{"formula": "wurtzite CdSe", "sg": "P63mc", "xc": "DFT (PBE)", "theoretical band gap [eV]": 0.66, "experiment": "band gap 1.7 eV (300 K)"}
{"formula": "InAl2Sb3", "sg": "P1, No. 1", "case": "+3% strain applied along the [001] axis", "xc": "r2SCAN0", "theoretical band gap [eV]": 2.16}
{"formula": "SnSi3", "sg": "R3m", "case": "-3% uniaxial strain along [0001]", "xc": "SCAN", "theoretical band gap [eV]": 0.39}
{"formula": "Fe7CoPdNi5", "sg": "P4mm, No. 99", "case": "-1.5% biaxial (001) strain at constant perpendicular cell length", "xc": "DFT (PBEsol)", "theoretical band gap [eV]": 0.00}
{"formula": "indium sulfide (In2S3)", "sg": "R-3m, No. 166", "xc": "HSE06@PBE", "theoretical band gap [eV]": 1.24, "experiment": "In2S3 (β, I41/amd): band gap 2.0 eV"}
{"formula": "thallium chloride (TlCl)", "sg": "Fm-3m, No. 225", "xc": "HSE03", "theoretical band gap [eV]": 3.13, "experiment": "TlCl (Pm-3m): band gap 3.2 eV (single crystal, luminescence excitation spectra)"}
{"formula": "Rb2CuBiF6", "sg": "P4/mmm, No. 123", "xc": "DFT (PBE)", "theoretical band gap [eV]": 0.00}
{"formula": "Ba2ScTaO6", "sg": "Amm2, No. 38", "case": "-0.5% strain applied along the [010] axis", "xc": "DFT (PBE)", "theoretical band gap [eV]": 1.54, "experiment": "unstrained Ba2ScTaO6 (Fm-3m): band gap 4.66 eV (powder, diffuse reflectance)"}
{"formula": "CdZnS2", "sg": "P-4m2", "case": "-1.5% biaxial strain in the (001) plane", "xc": "hybrid DFT (HSE06)", "theoretical band gap [eV]": 2.13}
{"formula": "TiTaN2", "sg": "P4/mmm, No. 123", "xc": "TPSS", "theoretical band gap [eV]": 0.00}
{"formula": "TiNiCuAl", "sg": "P4mm", "xc": "WC", "theoretical band gap [eV]": 0.00}
{"formula": "HfZrNb2O8", "sg": "Pmm2, No. 25", "xc": "AM05", "theoretical band gap [eV]": 0.00}
{"formula": "Zr3SiO8", "sg": "P2/m, No. 10", "case": "P = 10 GPa", "xc": "DFT (r2SCAN)", "theoretical band gap [eV]": 3.36}
{"formula": "Al4GaN5", "sg": "R3m, No. 160", "case": "-1.6% biaxial strain parallel to (0001)", "xc": "DFT (r2SCAN)", "theoretical band gap [eV]": 3.36}
{"formula": "YTaO4", "sg": "P-4m2", "xc": "GW (G0W0 from PBE)", "theoretical band gap [eV]": 3.81, "experiment": "YTaO4 (phase not stated): optical gap 5.1 eV (absorbance spectrum)"}
{"formula": "Ni3AgCuIn", "sg": "P-6m2", "case": "at 10 GPa", "xc": "DFT (LDA)", "theoretical band gap [eV]": 0.00}
{"formula": "Zr2S3Se", "case": "2D form, in the unit cell of Sn2S3Se", "xc": "HSE06@PBE", "theoretical band gap [eV]": 1.75}
{"formula": "LuVAg", "sg": "Fmm2, No. 42", "xc": "revPBE", "theoretical band gap [eV]": 0.00}
{"formula": "Mg2Br3I", "sg": "P3m1", "case": "at 2 GPa", "xc": "PBE+D3(BJ)", "theoretical band gap [eV]": 3.10}
{"formula": "FeRu", "sg": "R-3m, No. 166", "xc": "DFT (LDA)", "remark": "not the ground state", "theoretical band gap [eV]": 0.00}
{"formula": "Na2MgZnAs2", "sg": "P-4m2, No. 115", "case": "-1% biaxial strain parallel to (001)", "xc": "HSE06@PBE", "theoretical band gap [eV]": 1.34}
{"formula": "TaSi3C4", "sg": "Cm", "case": "on the lattice of GeSi3C4", "xc": "DFT (r2SCAN)", "theoretical band gap [eV]": 0.00}
{"formula": "Sc5Al3N8", "sg": "R-3m, No. 166", "case": "P = 4 GPa", "xc": "PBE0", "theoretical band gap [eV]": 2.13}
{"formula": "FeNbS4", "sg": "P-6m2, No. 187", "case": "+4.5% biaxial strain parallel to (0001)", "xc": "rev-vdW-DF2", "theoretical band gap [eV]": 0.00}
{"formula": "cesium hexabromoselenate (Cs2SeBr6)", "sg": "Fm-3m, No. 225", "case": "-0.5% biaxial strain parallel to (001)", "xc": "HSE06@PBE", "theoretical band gap [eV]": 2.56}
{"formula": "Ti3VSi4", "sg": "Pmmm, No. 47", "case": "+3% biaxial (010) strain at constant perpendicular cell length", "xc": "optB86b-vdW", "theoretical band gap [eV]": 0.00}
{"formula": "BaSnCO", "sg": "P3m1", "case": "on the lattice of PbSnCO", "xc": "hybrid DFT (HSE06)", "theoretical band gap [eV]": 1.53}
{"formula": "Rb4ZrSe4", "sg": "P-43m, No. 215", "case": "-2% biaxial strain parallel to (110)", "xc": "HSE06@PBE", "theoretical band gap [eV]": 3.69}
{"formula": "rock-salt sodium fluoride", "sg": "Fm-3m, No. 225", "case": "-1% strain applied along the [110] axis", "xc": "DFT (LDA)", "theoretical band gap [eV]": 6.48, "experiment": "unstrained NaF (Fm-3m): band gap 11.5 eV"}
{"formula": "Bi3Te2Se", "sg": "P3m1, No. 156", "case": "-4.5% [1-100] uniaxial strain, lateral dimensions fixed", "xc": "hybrid DFT (HSE06)", "remark": "doubtful: the gap is so narrow that the bands may be crossed or inverted", "theoretical band gap [eV]": 0.11}
{"formula": "Ti4Nb4C5", "sg": "Cm", "case": "+3.6% biaxial strain in the (001) plane, other dimensions held", "xc": "DFT (PBE)", "theoretical band gap [eV]": 0.00}
{"formula": "CuMnO2", "sg": "P-1, No. 2", "xc": "TPSS", "theoretical band gap [eV]": 0.77}